Computed values

DFT (PBE) gives YFe2Al3 (#191) a lattice constant a of 9.073 Å and a lattice constant c of 4.112 Å.
DFT (PBE) predicts that Mg2CdZnO4 (#160) (P = 3 GPa) has a lattice constant a of 3.082 Å, a lattice constant c of 30.71 Å, a density of 5.727 g/cm³, a mean distance to the nearest neighbour of 2.159 Å, a shortest distance from O to its first shell of neighbours of 2.116 Å and a longest distance from O to its first shell of neighbours of 2.347 Å.
PBE+U predicts that K2Y2V3O10 (#139) has a lattice constant a of 3.903 Å and a lattice constant c of 28.63 Å.
r2SCAN+D3(BJ) predicts that SiBr4 (P21/c) (at 1 GPa) has a lattice constant a of 9.729 Å, a lattice constant b of 6.490 Å, a lattice constant c of 9.813 Å, a density of 3.809 g/cm³, a mean distance to the nearest neighbour of 2.189 Å and a shortest distance from Br to its first shell of neighbours of 2.187 Å. When SiBr4 (P21/c) is measured, a = 10.132, b = 6.7, c = 10.239 Å (147 K, synchrotron X-ray powder diffraction, on the paper's own axes). When SiBr4 (phase not stated) at ambient pressure is measured, the density is 3.292 g/cm³ (194 K, solid).
DFT (PBE) predicts that Sr2ZrNbO6 (#123) (P = 3 GPa) has a lattice constant a of 4.092 Å, a lattice constant c of 8.192 Å, a density of 5.512 g/cm³, a mean distance to the nearest neighbour of 2.201 Å, a shortest distance from Sr to its first shell of neighbours of 2.880 Å and a longest distance from Sr to its first shell of neighbours of 2.910 Å.
DFT (PBEsol) predicts that TiNb2CN2 (Imm2) (+2.25% uniaxial strain along [001]) has a lattice constant a of 3.039 Å, a lattice constant b of 4.322 Å, a lattice constant c of 9.509 Å, a density of 7.277 g/cm³, a mean distance to the nearest neighbour of 2.142 Å and a shortest distance from Nb to its first shell of neighbours of 2.163 Å.
rev-vdW-DF2 gives YGe2SbTe5 (P3m1) (+1.5% biaxial strain in the (0001) plane) a lattice constant a of 4.340 Å, a lattice constant c of 17.01 Å, a density of 5.948 g/cm³, a mean distance to the nearest neighbour of 2.996 Å, a shortest distance from Sb to its first shell of neighbours of 3.003 Å and a longest distance from Sb to its first shell of neighbours of 3.278 Å.
DFT (PBE) predicts that PdAuSn8 (#21) (biaxially strained by +0.75% in the (001) plane) has a lattice constant a of 6.626 Å, a lattice constant b of 11.78 Å, a lattice constant c of 6.567 Å, a density of 8.116 g/cm³, a mean distance to the nearest neighbour of 2.842 Å and a shortest distance from Au to its first shell of neighbours of 2.908 Å.
rev-vdW-DF2 predicts that 1T-cobalt ditelluride has a lattice constant a of 3.759 Å, a lattice constant c of 5.495 Å, a density of 7.759 g/cm³ and a mean distance to the nearest neighbour of 2.545 Å. When it is measured, a = 3.784, c = 5.403 Å (CdI2 type, quenched). When CoTe2 (marcasite, Pnnm) is measured, the density is 8 g/cm³ (from X-ray cell).
DFT (PBEsol) gives ZrTi3O8 (C222) (+1.5% uniaxial strain along [001]) a lattice constant a of 5.369 Å, a lattice constant b of 9.833 Å, a lattice constant c of 5.495 Å, a density of 4.153 g/cm³, a mean distance to the nearest neighbour of 1.944 Å and a shortest distance from Zr to its first shell of neighbours of 2.047 Å.
DFT (PBEsol) predicts that NbRu4MoC6 (#187) (uniaxially strained by +3% along [0001]) has a lattice constant a of 2.869 Å, a lattice constant c of 16.96 Å, a density of 9.134 g/cm³, a mean distance to the nearest neighbour of 2.153 Å, a shortest distance from Ru to its first shell of neighbours of 2.131 Å and a longest distance from Ru to its first shell of neighbours of 2.201 Å.
r2SCAN meta-GGA gives PtCuAsS2 (#36) a lattice constant a of 3.768 Å, a lattice constant b of 15.82 Å, a lattice constant c of 5.871 Å, a density of 7.547 g/cm³, a mean distance to the nearest neighbour of 2.290 Å and a shortest distance from As to its first shell of neighbours of 2.277 Å. Experiment gives it a = 3.756, b = 15.876, c = 5.852 Å (diffraction, on the paper's own axes). Experiment gives PtCuAsS2 (daomanite, Ama2) a density of 7.57 g/cm³.
DFT (PBEsol) gives MgZn2O3 (#146) (biaxially strained by +0.8% in the (0001) plane) a lattice constant a of 5.678 Å, a lattice constant c of 15.40 Å, a density of 4.707 g/cm³, a mean distance to the nearest neighbour of 1.977 Å, a shortest distance from Mg to its first shell of neighbours of 1.971 Å and a longest distance from Mg to its first shell of neighbours of 1.990 Å.
DFT-LDA predicts that hafnium titanate (HfTiO4) (#119) (biaxially strained by +0.8% in the (001) plane) has a lattice constant a of 3.881 Å, a lattice constant c of 9.847 Å, a density of 6.502 g/cm³, a mean distance to the nearest neighbour of 1.965 Å, a shortest distance from O to its first shell of neighbours of 1.947 Å and a longest distance from O to its first shell of neighbours of 2.113 Å. In the lab, unstrained HfTiO4 (Pbcn) shows a density of 7.21 g/cm³.
PBE+D3(BJ) predicts that Tl4Ga4S3Se5 (#156) (biaxially strained by +2% in the (0001) plane) has a lattice constant a of 3.955 Å, a lattice constant c of 31.80 Å, a density of 6.119 g/cm³, a mean distance to the nearest neighbour of 2.575 Å, a shortest distance from Se to its first shell of neighbours of 2.535 Å and a longest distance from Se to its first shell of neighbours of 2.693 Å.
DFT (PBEsol) predicts that T1-phase sodium niobate (biaxially strained by -4.5% in the (001) plane) has a lattice constant a of 7.373 Å, a lattice constant b of 7.455 Å, a lattice constant c of 7.988 Å, a density of 4.959 g/cm³, a mean distance to the nearest neighbour of 2.029 Å and a shortest distance from Na to its first shell of neighbours of 2.289 Å. Experiment gives unstrained NaNbO3 (orthorhombic, Pbcm) a density of 4.55 g/cm³.
DFT (PBE) gives NiMoAl10 (P312) (-1.5% biaxial strain in the (0001) plane) a lattice constant a of 4.803 Å, a lattice constant c of 9.063 Å, a density of 3.893 g/cm³, a mean distance to the nearest neighbour of 2.749 Å, a shortest distance from Ni to its first shell of neighbours of 2.749 Å and a longest distance from Ni to its first shell of neighbours of 2.773 Å.
DFT-LDA predicts that GaAl2P3 (#156) (biaxially strained by -1.6% in the (0001) plane) has a lattice constant a of 3.772 Å, a lattice constant c of 9.470 Å, a density of 3.083 g/cm³, a mean distance to the nearest neighbour of 2.324 Å, a shortest distance from Al to its first shell of neighbours of 2.325 Å and a longest distance from Al to its first shell of neighbours of 2.351 Å.
DFT (PBEsol) predicts that GaAlP2 (#115) has a lattice constant a of 3.859 Å, a lattice constant c of 5.453 Å, a density of 3.245 g/cm³ and a mean distance to the nearest neighbour of 2.362 Å.
DFT (PBE) predicts that C11b Cr2Al (I4/mmm) (+2% uniaxial strain along [110]) has a lattice constant a of 2.979 Å, a lattice constant c of 8.588 Å, a density of 5.710 g/cm³, a mean distance to the nearest neighbour of 2.451 Å, a shortest distance from Cr to its first shell of neighbours of 2.368 Å and a longest distance from Cr to its first shell of neighbours of 2.412 Å. In experiments on unstrained Cr2Al (C11, I4/mmm), a = 3, c = 8.63 Å. In experiments on unstrained Cr2Al (I4/mmm), the density is 5.633 g/cm³ (X-ray).
PBE+D3(BJ) predicts that NbSnSe2Te2 (#10) (biaxially strained by -3% in the (001) plane) has a lattice constant a of 5.933 Å, a lattice constant b of 3.564 Å, a lattice constant c of 7.179 Å, a density of 6.836 g/cm³, a mean distance to the nearest neighbour of 2.679 Å and a shortest distance from Te to its first shell of neighbours of 2.789 Å.
DFT (PBEsol) predicts that ScInN2 (#25) (biaxially strained by -0.75% in the (001) plane) has a lattice constant a of 3.213 Å, a lattice constant b of 4.551 Å, a lattice constant c of 9.669 Å, a density of 6.615 g/cm³, a mean distance to the nearest neighbour of 2.243 Å and a shortest distance from N to its first shell of neighbours of 2.195 Å.
DFT (PBE) gives Sr3ZrTi2O9 (#123) (biaxially strained by +1.5% in the (001) plane) a lattice constant a of 4.099 Å, a lattice constant c of 11.93 Å, a density of 4.920 g/cm³, a mean distance to the nearest neighbour of 2.155 Å, a shortest distance from O to its first shell of neighbours of 1.914 Å and a longest distance from O to its first shell of neighbours of 2.112 Å.
DFT (PBEsol) gives delta′-NbN (P63/mmc) (+3% uniaxial strain along [0001]) a lattice constant a of 2.939 Å, a lattice constant c of 5.671 Å, a density of 8.367 g/cm³, a mean distance to the nearest neighbour of 2.211 Å, a shortest distance from Nb to its first shell of neighbours of 2.211 Å and a longest distance from Nb to its first shell of neighbours of 2.211 Å. Experiment gives unstrained NbN (fcc, Fm-3m) a density of 8.47 g/cm³. Experiment gives unstrained NbN (δ', P63/mmc) a = 2.97, c = 5.55 Å.